Calculated properties

When IrPS (space group P2_13, No. 198) is calculated with HSE06, the calculated bandgap energy is 2.67 eV.
When Cd4SSe2Te (space group P-4m2, No. 115) is calculated with r2SCAN+D4, the calculated bandgap energy is 0.97 eV.
When CsIrSe2 (space group R3m, No. 160) is calculated with HSE06, the calculated bandgap energy is 2.02 eV.
We ran r2SCANh on AlTe (space group R3m, No. 160) (at 2 GPa) and found that its calculated bandgap energy is 1.29 eV.
We ran r²SCAN on KLi2AsS4 (space group I-42m, No. 121) and found that its calculated bandgap energy is 2.18 eV.
When CsYCdI6 (space group P312, No. 149) is calculated with HSE06, the calculated bandgap energy is 3.47 eV.
When Nb (space group R-3m, No. 166) is calculated with HSE06, the calculated bandgap energy is 0.00 eV. Experiment gives Nb (Im-3m) a band gap of 0 eV (a metal, no gap).
When Ca3Bi2 (space group P-3m1, No. 164) is calculated with PBE0, the calculated bandgap energy is 1.38 eV.
When BaBO3 (space group P1) is calculated with HISS, the calculated bandgap energy is 6.08 eV.
When Na2PtI6 (space group R-3, No. 148) (+1.5% uniaxial strain along [11-20]) is calculated with HLE16, the calculated bandgap energy is 1.00 eV.
When MoAu2 (space group Fd-3m, No. 227) is calculated with r2SCAN-L, the calculated bandgap energy is 0.00 eV.
We ran M06-SX on chalcopyrite-type ZnSiP2 and found that its calculated bandgap energy is 1.99 eV. In experiments on it, the band gap is 2.05 eV (chalcopyrite, single crystal, 298 K, approximate value).
We ran r²SCAN on Sr4Te3 (space group R-3m, No. 166) (at 1.5 GPa) and found that its calculated bandgap energy is 0.00 eV.
We ran PBEsol on Na2AgBr3 (space group I4/mmm, No. 139) and found that its calculated bandgap energy is 1.51 eV.
We ran HSE06 on MgZn2O3 (space group I4/mmm, No. 139) (+2.25% biaxial strain in the (001) plane) and found that its calculated bandgap energy is 3.25 eV. Experiment gives MgZn2O3 (alloy, P63mc) a band gap of 3.99 eV (film, optical transmission).
We ran revTPSS on HfPdNi2Ge2 (space group P4mm, No. 99) (+2% biaxial strain in the (001) plane) and found that its calculated bandgap energy is 0.00 eV.
When VCrIr3Mn3 (space group P-6m2, No. 187) (+2% uniaxial strain along [11-20]) is calculated with LDA, the calculated bandgap energy is 0.00 eV.
When Sc2Mn2RuSn (space group C2/m) is calculated with r²SCAN, the calculated bandgap energy is 0.00 eV.
When MgCd2Zn2S5 (space group Imm2, No. 44) is calculated with HSE06, the calculated bandgap energy is 2.75 eV.
When Sr4As2HBr (space group R-3m, No. 166) is calculated with DD-PBE0, the calculated bandgap energy is 2.45 eV.
When InGa2Al2P3Sb2 (space group Cm) is calculated with BEEF-vdW (remark: doubtful: the gap is so narrow that the bands may be crossed or inverted), the calculated bandgap energy is 0.06 eV.
We ran HSE06 on YMn2Ga2C (space group P4/mmm, No. 123) (-1% uniaxial strain along [100]) and found that its calculated bandgap energy is 0.00 eV.
When ordered SrTe0.2Se0.8 (space group I4/mmm, No. 139) (at 1 GPa) is calculated with optB88-vdW, the calculated bandgap energy is 1.87 eV.
We ran r2SCAN+SOC on K2Tl3InI6 (space group C2, No. 5) and found that its calculated bandgap energy is 2.40 eV.
When RuRh4Al5 (space group P4/m, No. 83) is calculated with HSE06, the calculated bandgap energy is 0.00 eV.
We ran HSEsol+SOC on ZnInAl (space group P4/nmm, No. 129) and found that its calculated bandgap energy is 0.00 eV.
We ran evGW@r2SCAN on ordered Al0.75Ga0.25O (space group P1, No. 1) (+2.4% uniaxial strain along [001]) and found that its calculated bandgap energy is 4.75 eV.
We ran LDA on Ni6SbAs (space group Cmmm) and found that its calculated bandgap energy is 0.00 eV.
When TiV4W (space group F-43m, No. 216) is calculated with HSE03, the calculated bandgap energy is 0.00 eV.
When Cs2Ag2SeTe (space group P-6m2, No. 187) is calculated with HSE06, the calculated bandgap energy is 0.83 eV.
When RbYSnBr6 (space group P312, No. 149) is calculated with vdW-DF2, the calculated bandgap energy is 3.51 eV.
When MgZrRhAl (space group F-43m, No. 216) is calculated with PBEsol+DMFT, the calculated bandgap energy is 0.54 eV.